First-principles data

Calculations on ZnMn2O4 [I41/amd] with SCAN yield a spin moment of Mn of 3.20 μB. Calculations on LuMnO3 [P63cm] with r2SCAN+D3 yield a spin moment of Mn of 3.16 μB. As measured, it has an ordered moment of 3.7 μB (hexagonal, for Mn, 4.2 K). With RPBE, we obtain for Mn$_{2}$Mo$_{3}$O$_{8}$ [P6$_{3}$mc, #186] a spin moment of Mn of 4.04 μB and a spin moment of Mo of 0.00 μB. Experimentally, it has an ordered moment of 4.3 μB (for Mn, 4.2 K, neutron powder diffraction). With RPBE, we obtain for MnNi [P4/mmm, #123] a spin moment of Mn of 3.28 μB and a spin moment of Ni of 0.00 μB. Experimentally, MnNi (CuAu type, P4/mmm) has an ordered moment of 3.8 μB (for Mn, 0 K). Calculations on Mn$_{3}$B$_{4}$ [Immm, #71] with HSE06 hybrid DFT yield a spin moment of Mn of 3.60 μB. When it is measured, the ordered moment is 2.92 μB (powder, for Mn, Mn at 2(c) site, neutron diffraction). Calculations on CdI2-type MnI$_{2}$ with r2SCAN+D4 yield a spin moment of Mn of 4.54 μB. As measured, it has an ordered moment of 4.6 μB (trigonal, for Mn, 1.3 K). Calculations on B20 MnSi [P2$_{1}$3, #198] with optB86b-vdW yield a spin moment of Mn of 0.96 μB. Measurements on it find an ordered moment of 0.4 μB (cubic B20, for Mn, helimagnetic ordered state). Calculations on hexagonal MnPtGa [P6$_{3}$/mmc, #194] with optB86b-vdW yield a spin moment of Mn of 3.53 μB. Calculations on pyrophanite (MnTiO$_{3}$) [R$\bar{3}$, #148] with LAK yield a spin moment of Mn of 4.12 μB. Measurements on it find an ordered moment of 4.55 μB (powder, for Mn, 4.2 K, neutron diffraction). Calculations on α-MnMoO$_{4}$ with revPBE yield a spin moment of Mn of 4.06 μB. Calculations on C14 ScMn2 [P63/mmc] with BLYP yield a spin moment of Mn of 1.75 μB. With vdW-DF3-opt2, we obtain for FeB-type MnB [Pnma] a spin moment of Mn of 1.76 μB.